compound  space group  case  method  remark  result  lab value
BeSO4  F-43m  -  DFT (PBE)  -  mean atomic volume 15.2 Å3/atom  BeSO4 (I-4): volume 11.59 Å³/atom (diffraction)
TaNbSi2  Cmmm  -  DFT (PBEsol)  doubtful  near-Fermi-level density of states (DOS, window half-width ≈ 0.2 eV) 0.455 states/eV per atom  -
AlGaAu  R-3m  -  DFT (PBEsol)  -  ΔHf -0.36 eV atom⁻¹  -
hexagonal BaTiO3  P63/mmc  +4.5% shear strain between [0001] and [1-100]  rigid-ion Morse (force field)  -  energy difference ΔE with respect to the unstrained lattice 5.370 meV atom⁻¹; shearing stress (τ) 2.874 GPa  -
Pt2Pd2GeSi3  Pm  -0.5% biaxial strain in the (001) plane  DFT (PBE)  -  mean atomic volume 15.6 Å3/atom  -
Y2FeAlO6  Fm-3m  -  DFT (PBE)  -  mean atomic volume 10.3 Å3/atom  -
AlYN2  R-3m  -  PET-OMat-S (machine-learned potential)  without LO-TO splitting  maximum zone-center phonon frequency (no LO-TO splitting) 607 cm-1  -
D022-Ga3Ti  -  -  r2SCAN meta-GGA  -  near-Fermi-level density of states (DOS, window half-width ≈ 0.2 eV) 0.333 states/eV per atom; average vF 5.989 10⁵ m/s  -